compound, space group, case, experimental value, method, result
monoclinic LiMg₄AlV₄O₁₀, P2₁/m, Va_V⁰ defect, -, r2SCAN+U, vacancy-induced change in total magnetic moment 1.51 Bohr magnetons
tetragonal HgBeF₄, I4₁/amd, -, -, HSE06, theoretical bandgap 5.14 eV
orthorhombic copper(II) chromate (CuCrO₄), Cmcm, "Va_O⁰ defect, oxygen-rich environment", -, r2SCAN, formation enthalpy 2.34 eV
trigonal PtSeS, P3m1, -, -, "the study of doping limits (r2SCAN+rVV10, against HSE06's band edges)", "upper limit of the Fermi level under n-type doping, measured down from the CBM -0.59 eV"
triclinic NiHf₁₅O₃₂, P1, -, -, r2SCAN, incompressibility 219 GPa
cubic Li₂Pt₃B, P4₃32, -, -, r2SCAN, net spin moment 0.00 μ_B/atom
3R-silver indium oxide, -, -, "smallest direct gap 3.0 eV (3-layer polytype, powder, diffuse reflectance), band gap 1.9 eV (α, delafossite)", HSE06, theoretical E_g^dir 2.52 eV; theoretical electronic band gap E_g with SOC included 1.61 eV
orthorhombic TlAg₄₇S₂₄, Amm2, -, -, r2SCANh, theoretical bandgap 1.76 eV
ScAl3N4, Cm, -, -, HSE06, theoretical bandgap 5.03 eV
rhombohedral K₂Ba₃Mg₂H₁₂, R-3m, -, -, r2SCAN, net spin moment 0.00 μ_B/atom
orthorhombic Zr₃Ru₂OsB₃, Amm2, (120) facet, -, r2SCAN, surface energy per unit area 2.93 J/m²
cubic Mg₃SbN, Pm-3m, -, -, r2SCAN+rVV10, incompressibility 88 GPa
orthorhombic ScAl₄P₅, Cmc2₁, -, -, HSE06, theoretical E_g^dir 2.45 eV
MnPd15Se31I, P1, -, -, r2SCAN+rVV10, density ρ 6.66 g cm⁻³; decomposition energy ΔE_d (compound minus competing phases) 46 meV/atom; energy of cohesion 3.54 eV per atom; N(E_F) 0.12 per eV per atom
KCaBiF6, Cmcm, -, -, r2SCAN, density ρ 4.88 g cm⁻³; decomposition energy ΔE_d (compound minus competing phases) 35 meV/atom
Pt2CuAl, P4/mmm, (221) surface, -, r2SCAN, surface energy per unit area 1.96 J/m²